Simulation summary

MnPdPtNi in Pmmm; PET-OMat-S (machine-learned potential); incompressibility: 155 GPa
Co3Si in No. 194, -3% [1-100] uniaxial strain; MACE-MPA-0 (machine-learned potential); atomic volume: 10.6 Å³ per atom
Mo8Pd in No. 139; hybrid DFT (HSE06); calculated bandgap energy: 0.00 eV
MoTlOF2 in No. 74, ordered C2/m structure; HSEsol; calculated bandgap energy: 0.00 eV
epsilon-Cu3Sn in No. 59, +2.4% [010] uniaxial strain; PET-OMAD-S (machine-learned potential); atomic volume: 13.9 Å³ per atom [lab value: unstrained Cu3Sn (Pmmn): volume 14.05 Å³/atom (diffraction)]
CrGa in No. 119; SevenNet-0 (machine-learned potential); atomic volume: 14.9 Å³ per atom [lab value: CrGa (R-3m): volume 13.78 Å³/atom (diffraction)]
Mg2Ga2S5 in No. 164, biaxial ε∥ = +1%, (0001) plane; HSE06+D3; calculated lowest direct bandgap: 2.325 eV; strain energy per atom: 1.744 meV/atom; average of the two in-plane principal stresses (tension taken as positive): 1.492 GPa
SrCuTeO6 in No. 163, biaxial ε∥ = +0.8%, (0001) plane; DFT-PBEsol; average DOS within approximately ±0.4 eV of the Fermi level: 0.507 states/eV per atom; strain energy per atom: 1.049 meV/atom; average of the two in-plane principal stresses (tension taken as positive): 1.765 GPa